rhombohedral Sn5Te6 in No. 166; r²SCAN; ρa(300 K): 99 μΩ cm; resistivity parallel to c at 300 K: 140 μΩ cm
rhombohedral Al3O3N in No. 166, positive charge carriers (holes); HSE06 + SOC; largest ratio of power factor to scattering time at 300 K: 29 ×10¹⁰ W/(m K² s); largest ratio of power factor to scattering time at 600 K: 70 ×10¹⁰ W/(m K² s); largest ratio of power factor to scattering time at 900 K: 93 ×10¹⁰ W/(m K² s)
hexagonal Ag2Ba2SbP in No. 187, positive charge carriers (holes); HSE06 + SOC; thermoelectric power at 600 K and a carrier density of 1e+18 cm⁻³: 254 μV/K; thermoelectric power at 600 K and a carrier density of 1e+19 cm⁻³: 206 μV/K; thermoelectric power at 600 K and a carrier density of 1e+20 cm⁻³: 95 μV/K
triclinic calcium manganese pyrophosphate in No. 2, at 600 K; r²SCAN+U; third- to second-order force ratio F3/F2 in percent at classical thermal displacements: 19; four-phonon share of heat-carrying phonon scattering in per cent: 22; percentage contribution of tunneling to thermal conductivity: 46
MgTi2O5 in Cmc21; r²SCAN; volume: 11 Å3/atom [lab value: MgTi2O5 (Cmcm): volume = 11.37 Å³/atom (diffraction)]
triclinic Co3Cs4F10 in No. 2; r²SCAN+U; root-mean-square displacement of Cs along one axis at 0 K: 0.047 Å; root-mean-square displacement of Co along one axis at 0 K: 0.044 Å; root-mean-square displacement of F along one axis at 0 K: 0.071 Å
perovskite YGaO3 in Pnma, at 300 K; r²SCAN; third- to second-order force ratio F3/F2 in percent at classical thermal displacements: 14; four-phonon share of heat-carrying phonon scattering in per cent: 5; percentage contribution of tunneling to thermal conductivity: 8
triclinic vanadium oxydifluoride in No. 1; r²SCAN+U and HSE06 (remark: signs depend on the cell's orientation); piezoelectric strain constant d31: -0.7 pC/N; piezoelectric strain constant d32: -1.2 pC/N; piezoelectric strain constant d33: -0.5 pC/N; piezoelectric strain constant d34: 1.6 pC/N; piezoelectric strain constant d35: 7.0 pC/N; piezoelectric strain constant d36: 4.7 pC/N
tetragonal OsCsF8 in No. 129; r²SCAN; maximum phonon frequency: 660 1/cm; mean phonon frequency: 310 1/cm; first-moment Debye temperature: 594 K; maximum phonon gap: 116 1/cm; E_ZPE: 57.6 meV per atom; constant-volume specific heat (Cv, 298 K): 0.416 J g⁻¹ K⁻¹
monoclinic RuMgLaSrO6 in No. 7; r²SCAN; maximum phonon frequency: 738 1/cm; mean phonon frequency: 331 1/cm; first-moment Debye temperature: 635 K; maximum phonon gap: 50 1/cm; E_ZPE: 61.6 meV per atom; constant-volume specific heat (Cv, 298 K): 0.440 J g⁻¹ K⁻¹
monoclinic Ca3SeO10Te2 in No. 4; r²SCAN (remark: signs depend on the cell's orientation); piezoelectric coefficient e34: 0.09 C m⁻²; piezoelectric coefficient e36: 0.00 C m⁻²
BaLa2PdO5 in P4/mbm, at 600 K; r²SCAN; a-axis lattice thermal conductivity: 1.5 W/mK; κL along b: 1.5 W/mK; κph ∥ c: 1.6 W/mK
hexagonal tungsten diselenide in No. 186; r²SCAN; powder SHG coefficient: 3.17 pm/V; maximum SHG coefficient d for parallel pump and harmonic polarizations: 5.69 pm/V; Miller's delta: 0.003 pm/V
monoclinic MgAg2P2S6 in No. 15, electrons in the conduction band; HSE06 + SOC; thermoelectric power at 600 K and a carrier density of 1e+18 cm⁻³: -529 μV/K; thermoelectric power at 600 K and a carrier density of 1e+19 cm⁻³: -333 μV/K; thermoelectric power at 600 K and a carrier density of 1e+20 cm⁻³: -152 μV/K; thermoelectric power at 600 K and a carrier density of 1e+21 cm⁻³: -49 μV/K
IrAsSe in Pca21, holes; r²SCAN + SOC; thermoelectric power at 600 K and a carrier density of 1e+18 cm⁻³: 723 μV/K; thermoelectric power at 600 K and a carrier density of 1e+19 cm⁻³: 525 μV/K; thermoelectric power at 600 K and a carrier density of 1e+20 cm⁻³: 330 μV/K; thermoelectric power at 600 K and a carrier density of 1e+21 cm⁻³: 152 μV/K
scheelite lutetium orthovanadate; r²SCAN; total (electronic + ionic) dielectric constant: 16
monoclinic Mg2Ge3O8 in No. 12, electrons in the conduction band; r²SCAN + SOC; thermoelectric power at 900 K and a carrier density of 1e+18 cm⁻³: -502 μV/K; thermoelectric power at 900 K and a carrier density of 1e+19 cm⁻³: -307 μV/K; thermoelectric power at 900 K and a carrier density of 1e+20 cm⁻³: -131 μV/K
GeAsTe in Pnna; r²SCAN+rVV10 (remark: without LO-TO splitting); highest-frequency Γ mode without LO–TO splitting: 285 1/cm
AgBF4 in Pnma; r²SCAN; maximum phonon frequency: 1174 1/cm; maximum longitudinal phonon frequency at the Gamma point: 1174 1/cm; mean phonon frequency: 391 1/cm; first-moment Debye temperature: 749 K; maximum phonon gap: 231 1/cm; E_ZPE: 72.6 meV per atom
orthorhombic RhLa in No. 63; r²SCAN; phonon energy ħω below which 50% of the resistivity ρ(77 K) arises: 9.0 meV
RhSbS in P213; r²SCAN (remark: signs depend on the cell's orientation); SHG coefficient d14: -33.6 pm/V
hexagonal zinc telluride in No. 186; r²SCAN+rVV10 and r²SCAN (remark: signs depend on the cell's orientation); piezoelectric coefficient e15: 0.02 C m⁻²; piezoelectric coefficient e31: 0.02 C m⁻²; piezoelectric coefficient e33: -0.06 C m⁻²
Rb3(B12H12)Cl in R-3m, electrons; HSE06 + SOC; maximum power factor divided by relaxation time at 600 K with a Seebeck coefficient magnitude of at least 100 μV/K: 7.7 ×10¹⁰ W/(m K² s); maximum power factor divided by relaxation time at 900 K with a Seebeck coefficient magnitude of at least 100 μV/K: 16 ×10¹⁰ W/(m K² s)
triclinic SnBSe3 in No. 1, at 600 K; r²SCAN+rVV10; median group speed of heat-carrying modes in the direction of poorest heat conduction: 1.1 km s⁻¹; τ_median of heat carriers along the axis of smallest κ: 8.8 ps